Task: estimate the r2SCAN+rVV10 result for Cs2TiBr2F4 (I4/mmm).
Answer: volume 24 Å³ per atom

Task: estimate the r2SCAN result for AcFeLaN3 (P21/m).
Answer: volume 18 Å³ per atom

Task: estimate the r2SCAN+U+rVV10 result for Br4MnNaRb (P21/m).
Answer: volume 32 Å³ per atom

Q: What does r2SCAN give for Cu6OF11 (P1)?
A: The volume is 11 Å³ per atom.

Q: What does r2SCAN+rVV10 give for K4S4Zr (P-1)?
A: The volume is 32 Å³ per atom.

Q: What does r2SCAN give for CuNi3Zn4 (I4/mmm)?
A: The volume is 12 Å³ per atom.

Q: What does r2SCAN+rVV10 give for RaCaBr4 (P2/c)?
A: The volume is 36 Å³ per atom.

Task: estimate the r2SCAN result for Y3Zr4 (P63/m).
Answer: volume 27 Å³ per atom

Task: estimate the r2SCAN result for magnesium cobalt hydride (I4mm).
Answer: volume 8 Å³ per atom

Task: estimate the r2SCAN result for SmIrIn (P-62m).
Answer: volume 22 Å³ per atom

Q: What does r2SCAN give for Ge2La7Rh2 (Imm2)?
A: The volume is 29 Å³ per atom.

Q: What does r2SCAN+rVV10 give for C13H5F5O2 (P21)?
A: The volume is 10 Å³ per atom.

Task: estimate the r2SCAN+rVV10 result for Fr4KBr5 (I4/m).
Answer: volume 47 Å³ per atom

Q: What does r2SCAN give for Rh4SbAs3 (Pm)?
A: The volume is 16 Å³ per atom.

Task: estimate the r2SCAN result for AgBiCl6Li2 (R3).
Answer: volume 23 Å³ per atom

Q: What does r2SCAN give for Ge4Ir3La2Zn (P-4m2)?
A: The volume is 19 Å³ per atom.

Q: What does r2SCAN+rVV10 give for C8H11FN6O7 (Cc)?
A: The volume is 9 Å³ per atom.

Q: What does r2SCAN give for Au2IrY5 (Pbam)?
A: The volume is 25 Å³ per atom.

Q: What does r2SCAN give for TbTl3 (Pm-3m)?
A: The volume is 26 Å³ per atom.
Experimentally, TbTl3 (Pm-3m) has a volume of 25.61 Å³/atom (diffraction).

Task: estimate the r2SCAN result for LaP2Pd4 (P42/mnm).
Answer: volume 17 Å³ per atom

Task: estimate the r2SCAN result for Ta8Tc (I4/mmm).
Answer: volume 18 Å³ per atom

Task: estimate the r2SCAN result for Co2La9Mg3 (P-3m1).
Answer: volume 33 Å³ per atom

Q: What does r2SCAN give for Cu6Mg5Sc (Cmmm)?
A: The volume is 16 Å³ per atom.

Task: estimate the r2SCAN result for La8Rh2C (C2/m).
Answer: volume 31 Å³ per atom